Calculated properties

When IrSbTe (space group Pca2<sub>1</sub>) is calculated with DFT-PBE, the theoretical bandgap is 0.5 eV.
When a slab cut parallel to the (001) plane of ZrC (approx. thickness 12 Å, Ta instead of the outermost Zr) is calculated with DFT-PBE, the average DOS within approximately ±0.2 eV of the Fermi level is 0.163 states/eV per atom.
When the (100) surface of GeSi2C2Sn (space group I-4m2) (3.5 Å film) is calculated with DFT-PBEsol, the electron affinity χ is 3.6 eV.
We ran DFT-PBE on a (11-20)-oriented surface of ScNb (space group P-6m2) (slab thickness = 7.7 Å) and found that its average DOS within approximately ±0.2 eV of the Fermi level is 1.578 states/eV per atom.
We ran DFT-PBE on a (11-20)-oriented surface of Cs<sub>2</sub>GeCS (space group P-6m2) (slab thickness = 7.1 Å) and found that its vacuum work function is 3.6 eV.
We ran DFT (r2SCAN) on P<sub>Si</sub> (site 4 of 7) in SnSi<sub>7</sub>C<sub>6</sub>Ge<sub>2</sub> (space group Pm) (substitution level 1/14) and found that its average DOS within approximately ±0.4 eV of the Fermi level is 0.119 states/eV per atom.
We ran r2SCAN+D3(BJ) on ordered Mg<sub>0.75</sub>Zn<sub>0.25</sub>O (space group Pm-3m) and found that its theoretical widest gap in the density of states around E<sub>F</sub> is 3.051 eV and its theoretical E<sub>LUMO</sub> − E<sub>HOMO</sub> is 3.051 eV.
We ran DFT-PBEsol on a (11-20)-oriented surface of ZrNbCN (space group P3m1) (slab thickness = 6.2 Å) and found that its theoretical bandgap is 0.0 eV.
We ran DFT-PBE on the (001) surface of Ru3Ga4 (space group C2/m) (9.6 Å film) (remark: doubtful: it includes the strain energy of another functional's geometry) and found that its surface energy γ is 1.4 J m-2.
When rock-salt NaF (space group Fm-3m) is calculated with mBJ, the theoretical widest gap in the density of states around E<sub>F</sub> is 11.14 eV and the theoretical E<sub>LUMO</sub> − E<sub>HOMO</sub> is 11.14 eV. Experimentally, it has a band gap of 11.5 eV.
We ran SevenNet-l3i5 (machine-learned potential) on TiO2 (space group P6222) and found that its formation energy is -3.0 eV per atom. In experiments on TiO2 (P42/mnm), the formation enthalpy is -943.9 kJ/mol, or -3.261 eV/atom (298 K, CODATA review of thermochemical data).
When a (010)-oriented surface of ordered PtGe<sub>0.5</sub>Si<sub>0.5</sub> (space group Pmc2<sub>1</sub>) (slab thickness = 18.0 Å) is calculated with DFT-PBEsol, the average DOS within approximately ±0.2 eV of the Fermi level is 0.371 states/eV per atom.
We ran DFT-PBE on a (111)-oriented surface of fcc Cu (slab thickness = 4.1 Å) and found that its average DOS within approximately ±0.2 eV of the Fermi level is 0.361 states/eV per atom.
When a sheet of SnBiSbTe4 (space group R-3m) (1 layer) is calculated with r2SCAN+rVV10, the ⟨d<sub>NN</sub>⟩ is 3.069 Å, the thickness between the outermost atoms is 11.15 Å and the a is 4.354 Å.
When a (001)-oriented surface of NiSeS (space group P2<sub>1</sub>/c) (slab thickness = 5.7 Å) is calculated with optB88-vdW (remark: doubtful: it includes the strain energy of another functional's geometry), the surface energy γ is 0.3 J m-2.
When Ni<sub>2</sub>CuSn (space group Amm2) is calculated with DFT (r2SCAN), the average DOS within approximately ±0.4 eV of the Fermi level is 0.581 states/eV per atom.
When epsilon-InSe is calculated with PBE+D3(BJ), the atomic volume is 29 Å3/atom.
When a neutral N vacancy in w-BN (space group P63mc) (36-atom cell) is calculated with DFT-PBEsol, the mean outward NN displacement Δr around the defect is 0.033 Å and the greatest distance moved by any host atom is 0.092 Å.
We ran revPBE on a neutral Ca interstitial in rock-salt CaTe (space group Fm-3m) (32-atom cell) and found that its total magnetic moment per cell is 0.028 μ_B and its largest local magnetic moment (spin contribution) is 0.001 μ_B.
When a (0001)-oriented surface of trigonal Te (space group P3<sub>1</sub>21) (slab thickness = 11.9 Å) is calculated with DFT (r2SCAN) (remark: doubtful: it includes the strain energy of another functional's geometry), the surface energy γ is 0.4 J m-2.
When an ultrathin sheet of tolbachite (CuCl<sub>2</sub>) (space group C2/m) (1 monolayer) is calculated with r2SCAN+D3(BJ), the ionization potential (IP) is 7.1 eV.
We ran DFT-PBEsol on Cd<sub>3</sub>ZnTe<sub>3</sub>Se (space group R3m) and found that its aggregate compressional wave velocity V<sub>P</sub> is 3.416 km/s, its S-wave velocity of the polycrystalline material is 1.605 km/s and its Debye temperature from elastic constants is 170.5 K.
We ran DFT-PBE on a slab cut parallel to the (100) plane of AgIn (~12 Å thick ({101} of the parent tetragonal lattice), outermost In replaced by Al) and found that its ⟨d<sub>NN</sub>⟩ is 2.867 Å, its thickness between the outermost atoms is 9.669 Å and its nearest-neighbour separation between a substitutional atom and the host film is 2.846 Å.
We ran DFT-PBE on the (110) surface of zinc-blende GaAs (space group F-43m) (18.3 Å film) and found that its surface energy γ is 0.6 J m-2. In the lab, it shows a surface energy of 0.86 J/m² (zinc-blende, (110) face).
When neutral Vac<sub>O</sub> (site 3 of 4) in a sheet of W<sub>4</sub>S<sub>3</sub>O<sub>5</sub> (36-atom supercell) is calculated with PBEsol0, the theoretical widest gap in the density of states around E<sub>F</sub> is 2.162 eV and the theoretical E<sub>LUMO</sub> − E<sub>HOMO</sub> is 2.162 eV.
We ran DFT (r2SCAN) on Ti<sub>2</sub>TaNbV<sub>2</sub>N<sub>6</sub> (space group C2) and found that its formation energy is -1.4 eV per atom.
We ran DFT-PBE on the (11-20) surface of CsKBr2 (space group R-3m) (5.0 Å film) and found that its ⟨d<sub>NN</sub>⟩ is 3.241 Å, its film thickness measured between the outermost atomic centers is 2.650 Å and its shortest interatomic distance d<sub>min</sub> is 3.161 Å.
When a sheet of AlGaMgS4 (space group R3m) (1 layer) is calculated with PBE+D3(BJ), the ⟨d<sub>NN</sub>⟩ is 2.325 Å, the thickness between the outermost atoms is 9.243 Å and the a is 3.689 Å.
We ran optB86b-vdW on the (11-20) surface of CdSnTe2 (space group R-3m) (4.4 Å film) and found that its electron affinity χ is 4.3 eV.
We ran RPBE on Pb<sub>In</sub> in zinc-blende InSb (substitution level 1/16) and found that its theoretical E<sub>LUMO</sub> − E<sub>HOMO</sub> is 0.000 eV.
We ran DFT-PBE on a (11-20)-oriented surface of ordered CdS<sub>0.2</sub>Te<sub>0.8</sub> (space group R3m) (slab thickness = 6.9 Å) and found that its ionization potential (IP) is 5.4 eV.
When Te<sub>I</sub> in CsICl<sub>2</sub> (space group R-3m) (substitution level 1/8) is calculated with RPBE (remark: doubtful: it includes the strain energy of another functional's geometry), the substitution energy is 0.9 eV.